formula; space group; system; method; remark; result; experiment
VZr₂S₄Se₂; P3m1, No. 156; -; HSE06+D3(BJ); -; maximum atom-resolved spin moment 1.304 μ_B; -
AuCr₂Se₄; Fd3̄m, No. 227; ↑↑↓↓; MVS; -; maximum atom-resolved spin moment 3.042 μ_B; -
Fe3CoNi4; C2/m; -; DFT (PBEsol); -; maximum atom-resolved spin moment 2.610 μ_B; -
V₂Mo₂STe₇; P3m1, No. 156; +0.5% uniaxial strain parallel to [0001]; HSE06+D3(BJ); -; maximum atom-resolved spin moment 1.411 μ_B; -
La2FeAlO6; C2/m; +3% biaxial strain in the (001) plane; mBJ; -; maximum atom-resolved spin moment 4.123 μ_B; -
CoUSr₂O₆; Fm3̄m, No. 225; -; HSE06 hybrid DFT; -; maximum atom-resolved spin moment 2.631 μ_B; -
L12 PtFe₃; Pm3̄m, No. 221; -; r2SCAN meta-GGA; -; maximum atom-resolved spin moment 3.146 μ_B; ordered moment 2.7 μB (for Fe)
InRuF₆; R3̄m, No. 166; -; r2SCAN meta-GGA; not the ground state; maximum atom-resolved spin moment 1.781 μ_B; -
VBiF₆; R3̄, No. 148; -; TASK; -; maximum atom-resolved spin moment 1.970 μ_B; -
FeCsF₆; R3̄m, No. 166; -; r²SCAN+SOC; -; "maximum atom-resolved spin moment 2.510 μ_B; maximum magnitude of the site-projected orbital moment 0.002 μ_B"; -
C₁₀H₁₀FeN₄O₁₀; P1̄, No. 2; at p = 1.5 GPa; r2SCAN meta-GGA; -; maximum atom-resolved spin moment 3.559 μ_B; -
SrRuTeO6; P312; -2.25% biaxial strain in the (0001) plane; r²SCAN+SOC; -; "maximum atom-resolved spin moment 1.510 μ_B; maximum magnitude of the site-projected orbital moment 0.025 μ_B"; -
CuSr₂N₂O₈; C2/m, No. 12; -; DFT (PBEsol); -; "maximum atom-resolved spin moment 0.539 μ_B; median optical excitation energy 8.649 eV"; -
NpCl₃; P6₃/m, No. 176; +1% uniaxial strain parallel to [0001]; AM05+U; -; "maximum atom-resolved spin moment 4.043 μ_B; ΔE vs. the undeformed cell 0.344 meV per atom; σ (uniaxial, tension positive) 0.454 GPa"; -
beta-oxygen (O); -; -1% biaxial strain parallel to (0001); r²SCAN+D3(BJ); -; "maximum atom-resolved spin moment 0.660 μ_B; ΔE vs. the undeformed cell 0.104 meV per atom; mean in-plane stress σ∥ (positive = tensile) -0.096 GPa"; -
NbHf₂TiO₈; C222, No. 21; -; HSE06 hybrid DFT; -; maximum atom-resolved spin moment 0.742 μ_B; -
TiMn₂ZnO₆; R3, No. 146; -; revPBE0; -; maximum atom-resolved spin moment 4.330 μ_B; -
ilmenite TiNiO₃; -; -; PBEsol+U; -; maximum atom-resolved spin moment 1.753 μ_B; ordered moment 2.25 μB (powder, for Ni, neutron diffraction)
NiHfSr₂O₆; P4/mmm, No. 123; -0.75% biaxial strain parallel to (110); DFT (PBEsol); -; "maximum atom-resolved spin moment 0.001 μ_B; ΔE vs. the undeformed cell 1.458 meV per atom; mean in-plane stress σ∥ (positive = tensile) -2.402 GPa"; -
Ba2PrRuO6; P4/mmm; +1.5% uniaxial strain along [100]; HLE17; -; maximum atom-resolved spin moment 2.035 μ_B; unstrained Ba2PrRuO6 (P21/c): ordered moment 2.2 μB (for Pr, give or take 0.1, at 7 K, by neutron diffraction)
CrNa₆S₄; P6₃mc, No. 186; ferromagnetic configuration; SCAN+rVV10; -; maximum atom-resolved spin moment 3.544 μ_B; -
ZrVS₂Se₂; P3̄m1, No. 164; at p = 3 GPa; LDA (VWN); -; maximum atom-resolved spin moment 0.725 μ_B; -
WMnBa₂O₆; Fm3̄m, No. 225; at p = 10 GPa; r2SCAN meta-GGA; -; maximum atom-resolved spin moment 4.446 μ_B; WMnBa2O6 (cubic double perovskite, Fm-3m) at ambient pressure: ordered moment 4.5 μB (for Mn, 2 K, neutron powder diffraction)
Mg3MnO4; Pmmm; +1.6% biaxial strain in the (010) plane, other dimensions held; DFT (PBEsol); -; "maximum atom-resolved spin moment 4.336 μ_B; magnetocrystalline anisotropy per atom (positive favours an easy axis over an easy plane) 0.003 meV per atom; magneto-crystalline anisotropy energy (MAE) per volume (positive values favour an easy axis) 0.051 MJ/m³; M_orb for the most magnetic atomic species -0.001 μ_B; ΔE vs. the undeformed cell 5.060 meV per atom; mean in-plane stress σ∥ (positive = tensile) 5.423 GPa"; -
NbVO₄; P4̄2₁m, No. 113; -; r2SCAN meta-GGA; -; maximum atom-resolved spin moment 1.799 μ_B; -
IrLa₆O₁₂; R3̄, No. 148; +3% biaxial strain parallel to (0001); r2SCAN meta-GGA; -; "maximum atom-resolved spin moment 1.664 μ_B; ΔE vs. the undeformed cell 18.01 meV per atom; mean in-plane stress σ∥ (positive = tensile) 5.872 GPa"; -
GdI3; -; sheet; PBEsol+U; -; maximum atom-resolved spin moment 7.046 μ_B; -
Na3NpO4; Fmmm; -; HSE06 hybrid DFT; -; maximum atom-resolved spin moment 1.757 μ_B; -
MnMg₂Cl₆; C2/m, No. 12; antiferromagnetic order between adjacent (010) planes; B3PW91; -; maximum atom-resolved spin moment 4.550 μ_B; -
GaNiInF₆; P312, No. 149; -; PBEsol+SOC; -; "maximum atom-resolved spin moment 1.663 μ_B; maximum magnitude of the site-projected orbital moment 0.160 μ_B"; -
Ga₄Sc₂Er; I4/mmm, No. 139; -; r2SCAN meta-GGA; -; maximum atom-resolved spin moment 2.612 μ_B; -
In₃WMo₂O₁₂; C2/m, No. 12; -; mTASK; -; maximum atom-resolved spin moment 0.986 μ_B; -